Calculated properties

Task: estimate the hybrid DFT (HSE06) result for triclinic K3Li2AlGe2S8 (space group P1).
Answer: calculated min. direct gap 4.20 eV

Q: What does DFT (r2SCAN) give for orthorhombic scandium indium oxide (Sc3InO6) (space group Pcca)?
A: The compression modulus is 178 GPa.

Task: estimate the Boltzmann equation in PET-MAD, on a structure that the potential relaxed and DFT didn't result for tetragonal silver magnesium vanadium oxide (AgMg4V3O12) (space group I-42d) (temperature: 300).
Answer: κ_C/(κ_P + κ_C) at room temperature (phonon BTE, ML potential) 25.90 %, MLIP-BTE ratio of four-phonon to total scattering for heat-conducting modes at room temperature 3.9 %, Λ at κ_cum/κ_L = 0.5 (MLP-based phonon BTE, 300 K) 32.4 nm, lattice contribution to the a-axis thermal conductivity at room temperature (MLFF + BTE) 3.35 W/(m·K), lattice thermal conductivity κ_b at room temperature from BTE calculations with an ML potential 3.35 W/(m·K) and lattice thermal conductivity along the c axis at room temperature (BTE, MLIP) 2.35 W/(m·K)

Q: What does hybrid DFT (HSE06) give for cubic indium aluminum antimonide (InAl3Sb4) (space group P-43m)?
A: The calculated bandgap energy is 1.5 eV.

Q: What does r2SCAN+rVV10 give for NbV3O4(AsO4)4 (space group P4)?
A: The formation energy from the elements is -2.0 eV per atom.

Task: estimate the DFT (r2SCAN) result for trigonal vanadium osmium carbide (V2Os7C) (space group P-3m1).
Answer: formation energy from the elements -0.2 eV per atom

Q: What does r2SCAN+U give for Ni4Ta2O9 (space group Pbcn)?
A: The compression modulus is 184 GPa.

Task: estimate the r2SCAN, of the electrons alone, at long wavelengths result for K2Be2Si3O9 (space group P21/c).
Answer: birefringence 0.004 and RI 1.552

Q: What does r2SCAN+U give for K2Mn2VO4(AsO4) (space group R3)?
A: The maximum atomic magnetic moment μ_max is 4.21 μ_B, the magnetization is 0.00 T and the energy gain of the FM state over the most stable alternative spin configuration is -50 meV per magnetic atom.

Q: What does DFT (r2SCAN) give for triclinic AlCrP2O2N4 (space group P-1)?
A: The maximum atomic magnetic moment μ_max is 2.37 μ_B, the magnetization is 0.00 T and the energy gain of the FM state over the most stable alternative spin configuration is -29 meV per magnetic atom.

Q: What does HSEsol give for trigonal AlGe2Si2As (space group P3m1)?
A: The magnetic moment is 0.0 Bohr magnetons per atom.

Task: estimate the r2SCAN+U result for tetragonal lutetium copper oxide (LuCu2O4) (space group I41/a).
Answer: calculated density 8.23 g/cm3 and energy above the lowest-energy combination of other phases -34 meV/atom

Q: What does DD-r2SCANH give for orthorhombic AlOF (aluminum fluoride oxide) (space group Pmn21)?
A: The calculated bandgap energy is 9.2 eV.

Task: estimate the DFT (r2SCAN) result for TiAl5 (space group P6322).
Answer: calculated density 3.17 g/cm3, energy above the lowest-energy combination of other phases 89 meV/atom, atomization energy per atom 3.98 eV per atom and N(E_F) 0.40 per eV per atom

Task: estimate the DFT-PBEsol result for the (0001) face of hexagonal zirconium titanium indium carbide (ZrTiInC) (space group P63mc).
Answer: surface energy σ 1.7 J/m²

Q: What does a learned potential, on a structure that the potential relaxed and DFT didn't give for Ca2MgZn4ON4 (space group R3m)?
A: The mean atomic volume of the structure optimised with a machine-learned potential and not with DFT is 11.91 A^3/atom, the E_f (MLIP energy and geometry, not DFT-relaxed) is -0.876 eV per atom and the MLP-predicted formation energy with respect to competing phases for a structure relaxed by the MLP only, without DFT is 66 meV/atom.

Task: estimate the r2SCAN+rVV10 result for TlTmS2 (space group R-3m) (remark: 4f moments left out).
Answer: magnetic moment 0.0 Bohr magnetons per atom

Task: estimate the DFT-PBEsol result for the (110) surface of Ru2NbGe (space group Fm-3m).
Answer: surface energy σ 1.5 J/m²

Task: estimate the DFT (r2SCAN) result for trigonal strontium calcium aluminum silicide (SrCa3Al3Si5) (space group P3m1).
Answer: r2SCAN logarithmically averaged phonon energy ħω_log 12.6 meV, intrinsic London penetration depth calculated with r²SCAN 70 nm, clean-limit coherence length (r2SCAN) 60 nm, Fermi-surface variation of the superconducting energy gap Δ calculated with r2SCAN 62 % and electron–phonon coupling constant times mean square phonon energy in r2SCAN 315 meV²

Task: estimate the hybrid DFT (HSE06) result for CaPb2SnTe4 (space group R-3m).
Answer: formation energy from the elements -0.7 eV per atom

Task: estimate the DFT (r2SCAN) result for monoclinic Li2Si2O5 (LS2) (space group P21/c).
Answer: electronic dielectric constant 2.49, lowest optical phonon frequency 76 cm⁻¹, maximum phonon frequency ω_max at Γ (with NAC) 1187 cm⁻¹ and dielectric factor 1/ε∞ − 1/ε0 in the Fröhlich coupling 0.223

Task: estimate the DFT (r2SCAN) result for tetragonal barium osmium iridium boride (Ba2OsIr3B4) (space group P-4m2).
Answer: formation energy from the elements -0.5 eV per atom

Q: What does hybrid DFT (HSE06) give for orthorhombic magnesium zinc oxide (MgZn4O5) (space group Cmc21)?
A: The calculated min. direct gap is 3.01 eV.
Experimentally, Zn0.8Mg0.2O (alloy, Fm-3m) has a smallest direct gap of 4.73 eV (film, abstract says band gap).

Q: What does DFT (r2SCAN) give for orthorhombic intermetallic HfZrCu (space group Fmmm)?
A: The calculated density is 9.86 g/cm3, the energy above the lowest-energy combination of other phases is 36 meV/atom, the atomization energy per atom is 5.42 eV per atom and the N(E_F) is 0.95 per eV per atom.